DFT results

Compound  Symmetry  Case  expt.  Functional  Mean atomic volume [Å³ per atom]
chalcopyrite ZnSnAs2  I-42d  -2.4% uniaxial strain along [001]  unstrained ZnSnAs2 (I-42d): volume 25.04 Å³/atom (diffraction)  PBEsol+U  24.6
rhombohedral magnesium mercury sulfide MgHgS₂  R3m  -  -  PET-OMAD-S+D3(BJ) (machine-learned potential)  23.1
AlNbO4  Cmmm  -  -  mBEEF  10.3
tetragonal rubidium potassium calcium antimonide RbKCa₂Sb₂  P4mm  -  -  optB88-vdW  39.5
Y3N2  P-3m1  -  -  HSE06  18.3
rhombohedral In₄GaAs₃P₂  R3m  under an applied pressure of 1 GPa  -  PET-OMat-S (machine-learned potential)  26.7
tetragonal intermetallic NbRu₅Al₄  P4/mmm  -  -  r2SCAN  13.8
BeZnSeTe  Pmm2  +2.4% uniaxial strain along [001]  -  r2SCAN  22.9
Na2ZnO2  Ibam  -  -  PBEsol  13.2
orthorhombic barium strontium oxide BaSrO₄  Cmmm  ε_biax = -0.5% in the (100) plane  -  PBEsol+D3  14.8
tetragonal silver gallium aluminum sulfide Ag₂GaAlS₄  I4̄  -  -  LDA  20.3
cubic calcium gold nitride Ca₃AuN  Pm3̄m  -  volume 22.42 Å³/atom (diffraction)  MACE-MPA-0 (machine-learned potential)  22.5
tetragonal rubidium mercury tin telluride Rb₂HgSnTe₄  I4̄2m  -  -  r2SCAN  46.2
alpha-mercury sulfide  -  ε_biax = -4.5% in the (101̄0) plane  unstrained HgS (P3221): volume 23.55 Å³/atom (diffraction)  r2SCAN+D3(BJ)  23.0
HfTiNi6  Cmmm  -  -  SOGGA  11.8
orthorhombic intermetallic Y₂PtAg  Amm2  -  -  PBEsol  22.5
rhombohedral scandium lead tin oxide Sc₂PbSnO₆  R3  ε_biax = +1% in the (0001) plane  -  PBEsol  13.1
Sr2Au3Ga  Pmm2  -  -  HSE06  25.7
monoclinic Sc₂SeS₂  Pm  -  -  PET-MAD-S 1.6+D3(BJ) (machine-learned potential)  22.4
rhombohedral intermetallic TaW₄  R3̄m  -  -  HSE06  16.2
Sn3Si2Ge  Imm2  -1% biaxial strain in the (001) plane  -  LDA  25.8
hexagonal scandium nickel silicide ScNi₂Si  P6₃/mmc  -  -  SCAN  13.5
In4PAs3  Amm2  -  -  GFN1-xTB (tight binding)  27.7
cubic cesium strontium magnesium bromide Cs₂SrMgBr₆  Fm3̄m  -  -  CAM-B3LYP  36.9